When HfTiMo2N4 (space group Pmm2) is calculated with SevenNet-0 (machine-learned potential) (remark: without LO-TO splitting), the top optical phonon is 544 cm-1.

We ran DFT (LDA) on half-Heusler HfPdSn (space group F-43m) (remark: without LO-TO splitting) and found that its top optical phonon is 198 cm-1.

We ran PET-MAD-S 1.6 (machine-learned potential) on LiGaS2 (space group P3m1) (remark: without LO-TO splitting) and found that its top optical phonon is 458 cm-1.

We ran EAM (force field) on TaW6 (space group Fmmm) (remark: without LO-TO splitting) and found that its top optical phonon is 231 cm-1.

We ran PET-OMat-S (machine-learned potential) on Fe2CoNi (space group P4mm) (remark: without LO-TO splitting) and found that its top optical phonon is 257 cm-1.

When FeAu7 (space group Fm-3m) is calculated with PET-OMat-S (machine-learned potential) (remark: not the ground state; without LO-TO splitting), the top optical phonon is 149 cm-1.

We ran PBE+D3(BJ) on Al4Se3S (space group P3m1) (remark: without LO-TO splitting) and found that its top optical phonon is 470 cm-1.

When a 2D slab of InGaS2 is calculated with PET-OMat-S (machine-learned potential) (remark: without LO-TO splitting), the top optical phonon is 306 cm-1.

We ran DFT (LDA) on lithium hexafluoroaurate (space group R-3) (+0.8% biaxial strain in the (0001) plane) (remark: without LO-TO splitting) and found that its top optical phonon is 623 cm-1.

We ran DFT (LDA) on In4S5Se (space group C2) (+1% uniaxial strain along [100], other dimensions held) (remark: without LO-TO splitting) and found that its top optical phonon is 330 cm-1.

When HP3-silicon disulfide is calculated with DFT (PBEsol) (remark: without LO-TO splitting), the top optical phonon is 541 cm-1. As measured, SiS2 (bulk chain structure of edge-sharing tetrahedra, Ibam) has a highest zone-centre phonon of 630 cm⁻¹ (Raman).

We ran r2SCAN+rVV10 on HfSiC2 (space group P-4m2) (remark: without LO-TO splitting) and found that its top optical phonon is 775 cm-1.